Calculated properties

| Formula | Symmetry | System | Functional | Remark | Result | measured |
|---|---|---|---|---|---|---|
| Si3C2Ge | C2221 | (110) surface, 4.6 Å film | PBE | - | surface energy γ 1.1 J m⁻² | - |
| ordered In0.5Ga0.5As | P1 | neutral missing arsenic atom (VAs) (site 6 of 6), 24-atom cell, from the pure elements | r2SCAN | - | formation enthalpy 2.4 eV | - |
| RuNiGe2 (100) | P2_1 | 14.3 Å film | PBEsol | doubtful: it includes the strain energy of another functional's geometry | surface energy γ 1.7 J m⁻² | - |
| NiClI | R3m | ultrathin sheet, 2 layers | optB88-vdW | - | cleavage energy 0.4 J m⁻² | - |
| ferrite (iron) | - | (111) facet, 4.9 Å film | PBEsol | - | vacuum work function 3.6 eV | work function 4.81 eV (bcc, single crystal, (111) face, photoemission) |
| ordered CdS0.5Se0.5 | P3m1 | neutral missing cadmium atom (VCd) (next to 3 S and 1 Se), 32-atom cell | r2SCAN | - | mean outward relaxation of the nearest neighbours around the defect -0.087 Å; maximum change in position of a host atom 0.285 Å | - |
| molybdenum trioxide-II | P2_1/m | - | optB88-vdW | - | atomic volume 13 Å³/atom | MoO3 (Pnma): volume 12.68 Å³/atom (diffraction) |
| ordered In0.5Al0.25Ga0.25As0.25Sb0.75 | Amm2 | - | MACE-MPA-0 (machine-learned potential) | - | E_form -0.2 eV per atom | - |
| ordered MgS0.5Se0.25Te0.25 | P3m1 | neutral fluorine at an interstitial site (F(i)), 32-atom cell | PBE | doubtful: the moment doesn't fit the electron count, so bands are partly filled on this k-mesh | net spin magnetization integrated over the cell 0.560 Bohr magnetons; largest atomic spin magnetic moment 0.124 Bohr magnetons | - |
| Cd3GeS4 | R3m | - | PBE | - | DOS near E_F (about ±0.4 eV) 0.088 states/eV per atom; mixing energy relative to GeS and CdS in the R3m structure -9.441 meV per atom | - |
| PbCdTe2 | R3m | - | r2SCAN+D3(BJ) | - | E_form -0.3 eV per atom | - |
| PtNiSi2 | Pmn21 | (100) surface, 7.0 Å film | PET-OMat-S (machine-learned potential) | - | surface energy γ 1.5 J m⁻² | - |
| Li4AlGa3C4 | P-43m | - | PBEsol | doubtful | mean clamped-ion dielectric constant 8.388; polarization-averaged long-wavelength refractive index 2.896 | - |
| InGaS3 (010) | Cm | 7.7 Å film | PBEsol | doubtful: it includes the strain energy of another functional's geometry | surface energy γ 0.3 J m⁻² | - |
| ordered Ge0.5Si0.5O2 (001) | P2_1/c | 9.4 Å film | r2SCAN | - | valence band maximum below the vacuum level 7.5 eV | - |
| ordered Ga0.5Al0.5As | P3m1 | zinc atom occupying a gallium lattice site (ZnGa) (site 3 of 3), 1 in 9 | PBEsol | - | a-axis length 3.999 Å; c lattice constant 19.86 Å; mean dopant-site bond length (CN = 4) 2.438 Å; ΔV_atom/V_atom -0.302 % | - |
| rhombohedral Sb2Te3 | R-3m | neutral Te vacancy (6-fold site), 35-atom cell, Sb-rich | PBE+D3(BJ) | - | formation enthalpy 1.8 eV | - |
| Heusler LiPd2Ga | - | - | PW91 | - | DOS near E_F (about ±0.2 eV) 0.435 states/eV per atom; mean Fermi speed 6.396 10⁵ m/s | - |
| CoB (cobalt monoboride) | Pnma | (010) facet, 6.1 Å film | MACE-MPA-0 (machine-learned potential) | - | surface energy γ 2.5 J m⁻² | - |
| ordered Mg0.25Cd0.25Zn0.5Se | P3m1 | - | PBE0@PBE | - | computed band-gap energy 2.7 eV | - |
| LiNH2O3 | P21/c | - | rev-vdW-DF2 | doubtful | electron band mass 7.74 m₀ | - |
| InGaAlP3 (11-20) | P3m1 | 4.0 Å film | PBEsol | - | electron affinity (EA) 3.8 eV | - |
| K2MgH2F2 | I4/mmm | - | SevenNet-l3i5 (machine-learned potential) | - | bulk modulus B_0 24 GPa | - |
| BiSbTeSe2 | R3m | - | PBE+D3(BJ) | - | hole eff. mass (directional harmonic avg.) 0.173 m₀; arithmetic mean of the Voigt and Reuss shear moduli 25.13 GPa; modulus of elasticity (Hill average) 62.45 GPa; elastic tensor component C11 87.40 GPa; elastic tensor component C12 22.55 GPa; elastic tensor component C13 26.73 GPa | - |